{"compound": "monoclinic SrNa2SiSSe3", "space_group": "Cm, #8", "method": "GW (G0W0 from r²SCAN)", "computed Eg^dir [eV]": 4.038}
{"compound": "monoclinic Ag2PbTiS2Se2", "space_group": "C2, #5", "system": "lattice fixed to that of Ag2PbSnS2Se2", "method": "HSE06", "computed band-gap energy [eV]": 1.63}
{"compound": "tetragonal SrZrO2Te", "space_group": "P4mm, #99", "method": "r²SCAN", "remark": "without LO-TO splitting", "top zone-centre optical mode [cm-1]": 449}
{"compound": "tetragonal CaPd3B", "space_group": "P4mm, #99", "system": "+4.5% shear deformation between [001] and [110]", "method": "r²SCAN+SOC", "computed band-gap energy [eV]": 0.00}
{"compound": "tetragonal In2SnPb", "space_group": "I-4m2, #119", "system": "-1% [010] uniaxial strain", "method": "LDA", "D(E) averaged from about 0.2 eV below to about 0.2 eV above EF [states/eV per atom]": 0.516, "strain energy [meV/atom]": 0.102, "uniaxial stress (+ tensile, − compressive) [GPa]": -0.196}
{"compound": "tetragonal BaHfPb2O6", "space_group": "P4mm, #99", "method": "HSE06", "computed band-gap energy [eV]": 1.46}
{"compound": "trigonal Cu3Te2", "space_group": "P-3m1, #164", "system": "lattice fixed to that of Ag3Te2", "method": "PBEsol", "ρ0λ along c [10⁻¹⁶ Ω m²]": 22.88}
{"compound": "tetragonal CuHf2P3", "space_group": "P-4m2, #115", "method": "PET-OMat-S (machine-learned potential)", "volume [Å³/atom]": 16.6}
{"compound": "monoclinic InGeI2Br", "space_group": "Cm, #8", "method": "HISS", "volume [Å³/atom]": 37.4}
{"compound": "NbBS", "space_group": "R-3m", "method": "SCAN+rVV10", "volume [Å³/atom]": 14.1}
{"compound": "orthorhombic Sc3As2S", "space_group": "Immm, #71", "method": "vdW-DF-cx", "remark": "doubtful: the average over energy may be far from the value at the Fermi level itself, and can even change the other way", "D(E) averaged from about 0.2 eV below to about 0.2 eV above EF [states/eV per atom]": 0.309}
{"compound": "trigonal CuRh2", "space_group": "P-3m1, #164", "system": "lattice fixed to that of IrRh2", "method": "HISS", "computed band-gap energy [eV]": 0.00}
{"compound": "CuNiIn3", "space_group": "P3m1", "method": "PBEsol", "lowest optical phonon frequency at Γ (imaginary shown as negative) [cm-1]": 93.19, "phonon contribution to the basal-plane electrical resistivity at 300 K [μΩ cm]": 6.243, "phonon-limited electrical resistivity ρc at 300 K [μΩ cm]": 8.929, "dimensionless electron–phonon coupling λel-ph": 0.183, "electron mean free path at 300 K [nm]": 23.15}
{"compound": "KB2NbO6", "space_group": "R-3", "method": "HSE06+BSE", "binding energy of the lowest zero-momentum exciton [eV]": 1.314, "optical gap (lowest bright exciton) [eV]": 3.524, "n at 589 nm including e–h interaction": 1.974}
{"compound": "rhombohedral InGaN2", "space_group": "R-3m, #166", "system": "pressure: 6 GPa", "method": "HSE12s", "computed Eg^dir [eV]": 2.210, "experiment": "In0.5Ga0.5N (alloy, wurtzite, P63mc): band gap = 1.75 eV (film, 295 K, optical absorption)"}
{"compound": "Cu2Ga2STe3", "space_group": "C2", "system": "+2% biaxial strain in the (001) plane, other dimensions held", "method": "DSH+SOC", "computed band-gap energy [eV]": 1.43}